First-principles data

Formula; Symmetry; Theory; Volume [Å³ per atom]; experiment
InSb (indium monoantimonide); -; vdW-DF3-opt2; 35.5; volume = 34.12 Å³/atom (diffraction)
Ba6BiB3S12; P2_1/c; BEEF-vdW; 26.8; volume = 25.68 Å³/atom (293 K, diffraction)
AlB2-type YB2; P6/mmm; RPBE; 12.3; volume = 12.12 Å³/atom (diffraction)
K2ZnSn2Se6; P4/ncc; r2SCAN+D4; 30.0; volume = 29.55 Å³/atom (293 K, diffraction)
orthorhombic barium diiodide; -; vdW-DF3-opt2; 41.0; volume = 42.18 Å³/atom (diffraction)
TmPt2; Fd-3m; HSE06+D3; 17.4; volume = 17.97 Å³/atom (diffraction)
beta-K2SO4-type dibarium silicate; -; revPBE+D3; 16.1; volume = 15.84 Å³/atom (diffraction)
CuCd(SeO3)2; P2_1/c; r2SCAN+U; 14.3; volume = 14.13 Å³/atom (293 K, diffraction)